## FeRuP (Pnma)
DFT-r2SCAN results
D_calc: 8.82 g/cm^3
energy above the convex hull of competing phases: 33 meV atom⁻¹
cohesive energy per atom: 5.18 eV per atom
total DOS at the Fermi energy: 0.51 per eV per atom

## Hg2GeO4 (Fddd)
r2SCAN+rVV10 results
cell volume per atom: 14.3 A^3/atom
expt.: volume 14.35 Å³/atom (diffraction)

## ZnSe with 50% ZnTe, doped with 10^16 cm⁻³ Li, grown at 600 °C with anion share 0.5
VASP (PBEsol with hybrid band edges) results
log10 of the hole concentration in cm⁻³: 15.15
log10 of the compensating charge density in cm⁻³: 15.63
log₁₀ of the solute saturation concentration in cm⁻³: 19.89
dopant supersaturation: -0.614 eV

## SrYPd2 (P4/mmm)
DFT-r2SCAN results
net magnetic moment μ: 0.00 Bohr magnetons per atom

## MgNiAs(210) surface (Pnma)
PET-MAD, on a structure that it relaxed and DFT didn't results
ΔE_ads of Cl* (MLFF energy, MLFF-optimised geometry): -1.46 eV

## Mg2ScNbO6 (R3)
DFT-r2SCAN results
ΔEf: -3.21 eV per atom

## KAgO (I4/mmm)
DFT-r2SCAN results
r2SCAN high-frequency relative permittivity: 3.66

## ZrCl (R-3m)
vdW-DF-cx results
E_exfol: 17.6 meV Å⁻²

## GaAs, doped with 10^18.45 cm⁻³ Be, grown at 600 °C with anion share 1
VASP (PBEsol with hybrid band edges) results
remark: in holes, at the solubility limit
base-10 logarithm of the doping limit per cm³: 19.28

## CsCl-type ThTe(100) surface
DFT-r2SCAN results
surface energy σ: 1.01 J m-2

## 10 µm thick 3C-C layer with a doping concentration of 5 × 10¹⁵ cm⁻³
Golden-rule ionisation rates on PBE orbitals with energies corrected to HSE06 results
minimum hole energy for impact ionisation: 7.74 eV

## Co4Zn (P3m1)
DFT-r2SCAN results
max. atomic moment: 1.95 μ_B
Js: 0.00 T
unsigned degree of spin polarisation at EF: 0.0 %
energy of the lowest non-ferromagnetic order relative to the ferromagnetic state: -4 meV per magnetic atom

## Ba2Ni2CuN2 (Cmce)
DFT-r2SCAN results
D_calc: 5.83 g/cm^3
cohesive energy per atom: 4.29 eV per atom
total DOS at the Fermi energy: 0.30 per eV per atom

## Sillén-type BaBiO2Br (Cmcm)
r2SCAN+rVV10 results
cell volume per atom: 22.7 A^3/atom

## Ti2Ta2Hg2C3(0001) surface (P-3m1)
r2SCAN+rVV10 results
vacuum work function: 4.56 eV

## CdGa2S4 (P-42m)
HSE06+D3 results
computed lowest direct bandgap: 3.04 eV
D_calc: 4.13 g/cm^3
energy above the convex hull of competing phases: 19 meV atom⁻¹
expt.: CdGa2S4 (defect chalcopyrite, I-4): density 4.03 g/cm³; CdGa2S4 (thiogallate, I-4): smallest direct gap 3.25 eV (300 K, forbidden transition, optical)